Stillinger-Weber (force field) run on orthorhombic ordered Cd₀.₅Hg₀.₅S₀.₇₅Se₀.₂₅ (Pmm2) finished: V/N = 25.7 Å³ per atom
DFT (PBE) run on cubic double perovskite Sr₂CrReO₆, +3% biaxial (111) strain at constant perpendicular cell length (remark: doubtful) finished: electronic DOS in a window of about ±0.2 eV centered on the Fermi energy = 0.277 states/eV per atom, spin polarization near the Fermi level = -99.93 %, highest spin magnetic moment among all atomic sites = 2.424 μB, energy relative to the unstrained structure = 24.11 meV/atom, average of the two in-plane principal stresses (tension taken as positive) = 10.25 GPa
DFT (PBE) run on hexagonal HfWN₂ (P-6m2), +3% axial strain in the [1-100] direction finished: electronic DOS in a window of about ±0.2 eV centered on the Fermi energy = 0.327 states/eV per atom
PBE+U run on orthorhombic CaPb₂V₂O₇ (Cmc2₁) finished: total magnetic moment per atom = 0.00 Bohr magnetons per atom
DFT (PBEsol) run on orthorhombic VNbO₄ (Cmmm), at 10 GPa finished: electronic DOS in a window of about ±0.2 eV centered on the Fermi energy = 0.541 states/eV per atom, spin polarization near the Fermi level = 80.69 %
PET-OMat-S (machine-learned potential) run on 211 MAX phase Nb₂AlC finished: V/N = 14.8 Å³ per atom
GW (G0W0 from PBE) run on zinc-blende CdS (F-43m), (111) biaxial strain, ε = -0.75% finished: calculated band-gap energy = 1.93 eV [experiment: unstrained CdS (sphalerite, F-43m): band gap = 2.42 eV (298 K)]
DFT (PBEsol) run on HfTaN2 (C2/m) finished: calculated band-gap energy = 0.00 eV
DFT (PBE) run on spinel Lu₂MnS₄ finished: highest spin magnetic moment among all atomic sites = 4.667 μB
SevenNet-l3i5 (machine-learned potential) run on orthorhombic ordered Zr₀.₇₅Hf₀.₂₅O₂ (Pmmm) finished: formation energy from the elements = -3.32 eV per atom
DFT (LDA) run on tetragonal IrCu (P4/mmm), cell parameters taken from AlCu finished: electronic DOS in a window of about ±0.2 eV centered on the Fermi energy = 1.622 states/eV per atom, Fermi velocity averaged over the Fermi surface = 3.279 10⁵ m/s, highest spin magnetic moment among all atomic sites = 0.000 μB
DFT (PBEsol) run on tetragonal PbFe₂SnO₆ (P4/mmm) finished: V/N = 11.0 Å³ per atom
PET-OMat-S (machine-learned potential) run on MnPtNi (P3m1) (remark: not the ground state) finished: formation energy from the elements = -0.08 eV per atom
DFT (r2SCAN) run on orthorhombic ZrGe₂SiO₈ (Pmmm) finished: V/N = 9.9 Å³ per atom
DFT (LDA) run on Al2SeS (Pmn21), -0.5% uniaxial strain along [001] finished: calculated minimum direct band gap = 1.621 eV
DFT (LDA) run on rhombohedral MgSiN₂ (R3m) (remark: without LO-TO splitting) finished: highest phonon wavenumber at q = 0 (without LO–TO splitting) = 1061 cm^-1 [experiment: MgSiN2 (wurtzite-derived orthorhombic, Pna21): highest zone-centre phonon = 1026 cm⁻¹ (powder, Raman)]
DFT (LDA) run on α-Ga₂O₃, (0001) biaxial strain, ε = +0.5% finished: calculated band-gap energy = 2.10 eV [experiment: unstrained Ga2O3 (α, corundum, R-3c): band gap = 5.1 eV]
PBE+D3 run on trigonal ordered Cd₀.₅Hg₀.₅Se (P3m1) finished: bulk modulus = 49 GPa
vdW-DF-C09 run on tetragonal NaLaVO₄ (I4mm) finished: total magnetic moment per atom = 0.11 Bohr magnetons per atom
SevenNet-l3i5 (machine-learned potential) run on monoclinic ordered K₃Ta₀.₅Nb₀.₅O₈ (C2) finished: formation energy from the elements = -1.41 eV per atom
DFT (PBEsol) run on monoclinic Sc₃Y₃AlN₇ (Cm) finished: calculated band-gap energy = 0.15 eV
DFT (PBEsol) run on monoclinic Rb₂WO₄ (C2/m), (001) biaxial strain, ε = +1.5% finished: energy relative to the unstrained structure = 1.229 meV/atom, average of the two in-plane principal stresses (tension taken as positive) = 0.798 GPa
DFT (PBE) run on orthorhombic FeGe₂ (Fmmm), (110) biaxial strain, ε = +2% finished: calculated band-gap energy = 0.00 eV [experiment: unstrained FeGe2 (I4/mcm): band gap = 0 eV (metallic, no gap)]
EDIP (force field) run on 3C-SiC, (111) biaxial strain, ε = +2% finished: energy relative to the unstrained structure = 12.81 meV/atom, average of the two in-plane principal stresses (tension taken as positive) = 9.647 GPa